Simulation summary

compound & space group & system & method & remark & result & expt. \\
\hline
ZrSnSe$_{4}$ & P2/m & - & PBE & - & density of states within about 0.2 eV of the Fermi energy 0.237 states/eV per atom & - \\
Co$_{3}$PdGeSi$_{3}$ & R3 & uniaxial strain ∥ [0001]: -1.2% & PBE+rVV10L & - & density of states within about 0.2 eV of the Fermi energy 0.437 states/eV per atom & - \\
TiMoN$_{2}$ & P6$_{3}$/mmc & -2% (0001) biaxial strain & LDA & - & density of states within about 0.2 eV of the Fermi energy 0.331 states/eV per atom; elastic strain energy 18.63 meV/atom; average in-plane stress (σ$_{xx}$ + σ$_{yy}$)/2 (tensile > 0) -16.26 GPa & - \\
Li$_{6}$CSe & P$\bar{6}$m2 & - & PBEsol & - & density of states within about 0.2 eV of the Fermi energy 0.104 states/eV per atom & - \\
TiTaRu$_{2}$ & Fm$\bar{3}$m & pressurized to 6 GPa & LDA+SOC & doubtful & density of states within about 0.2 eV of the Fermi energy 0.845 states/eV per atom & - \\
Be$_{3}$InPSb$_{2}$ & P$\bar{6}$m2 & in the Be$_{3}$InPAs$_{2}$ lattice & PBEsol & - & density of states within about 0.2 eV of the Fermi energy 0.232 states/eV per atom & - \\
ReSSe & P-3m1 & on the lattice of NbSSe & PW91 & - & density of states within about 0.2 eV of the Fermi energy 1.081 states/eV per atom & - \\
platinum silicide (PtSi) & F$\bar{4}$3m & - & PBE & - & density of states within about 0.2 eV of the Fermi energy 0.404 states/eV per atom; average Fermi velocity 9.551 10⁵ m/s; shear modulus (VRH average) 2.43 GPa; VRH Young's modulus 7.23 GPa & - \\
Hf$_{5}$C$_{2}$N$_{3}$ & I4/mmm & - & PBE & - & density of states within about 0.2 eV of the Fermi energy 0.230 states/eV per atom & - \\
NiCu & C2/m & - & PBE & - & density of states within about 0.2 eV of the Fermi energy 1.088 states/eV per atom; average Fermi velocity 2.384 10⁵ m/s; spin polarization near the Fermi level -48.41 %; maximum site-projected spin moment 0.256 μ_B & - \\
C16 Zr$_{2}$Ni & - & biaxially strained by +3% in the (100) plane, cell otherwise fixed & PBEsol & - & density of states within about 0.2 eV of the Fermi energy 1.106 states/eV per atom; elastic strain energy 24.74 meV/atom; average in-plane stress (σ$_{xx}$ + σ$_{yy}$)/2 (tensile > 0) 6.993 GPa & - \\
ScAg2Mg & Fm-3m & - & PW91 & - & density of states within about 0.2 eV of the Fermi energy 0.674 states/eV per atom; average Fermi velocity 5.209 10⁵ m/s & - \\
InNbP$_{2}$I$_{2}$ & P2/m & pressurized to 4.5 GPa & r2SCAN+rVV10 & - & density of states within about 0.2 eV of the Fermi energy 0.434 states/eV per atom & - \\
Ba2ZrRuO6 & Fm-3m & - & PBEsol & - & density of states within about 0.2 eV of the Fermi energy 0.268 states/eV per atom; spin polarization near the Fermi level -94.87 %; maximum site-projected spin moment 1.083 μ_B & - \\
MoCo$_{3}$GeSi$_{3}$ & R3 & pressurized to 4 GPa & LDA & - & density of states within about 0.2 eV of the Fermi energy 0.715 states/eV per atom & - \\
MoReTe$_{4}$ & P$\bar{6}$m2 & pressurized to 2 GPa & rev-vdW-DF2 & - & density of states within about 0.2 eV of the Fermi energy 0.620 states/eV per atom; spin polarization near the Fermi level 11.55 % & - \\
WC-type tantalum monocarbide & - & - & WC & - & density of states within about 0.2 eV of the Fermi energy 0.837 states/eV per atom; average Fermi velocity 3.652 10⁵ m/s & - \\
1T-titanium diselenide & - & - & PBE+D3(BJ) & - & density of states within about 0.2 eV of the Fermi energy 0.312 states/eV per atom; average Fermi velocity 4.195 10⁵ m/s & - \\
VTaSe$_{4}$ & P$\bar{6}$m2 & - & PBEsol & - & density of states within about 0.2 eV of the Fermi energy 0.629 states/eV per atom; spin polarization near the Fermi level -21.46 %; maximum site-projected spin moment 1.080 μ_B & - \\
TiMoC & R3m & - & PBEsol & - & density of states within about 0.2 eV of the Fermi energy 0.734 states/eV per atom; average Fermi velocity 2.569 10⁵ m/s & - \\
Na$_{2}$ScBiSb & P4/nmm & pressurized to 1 GPa & rVV10 & - & density of states within about 0.2 eV of the Fermi energy 0.811 states/eV per atom & - \\
PtSb2 & I4/mmm & - & rSCAN & - & density of states within about 0.2 eV of the Fermi energy 0.399 states/eV per atom; average Fermi velocity 7.856 10⁵ m/s & - \\
Ir$_{2}$Au$_{2}$Ga$_{3}$Si$_{3}$ & Pm & in the Ir$_{2}$Au$_{2}$Ga$_{3}$Al$_{3}$ lattice & revPBE & - & density of states within about 0.2 eV of the Fermi energy 0.333 states/eV per atom & - \\
NiPt & R$\bar{3}$m & in the NiFe lattice & WC & - & density of states within about 0.2 eV of the Fermi energy 1.326 states/eV per atom; average Fermi velocity 3.751 10⁵ m/s; spin polarization near the Fermi level -53.23 %; maximum site-projected spin moment 0.663 μ_B & unstrained Ni0.5Pt0.5 (alloy, Fm-3m): ordered moment = 0.28 μB (for Ni, magnetic diffuse neutron scattering) \\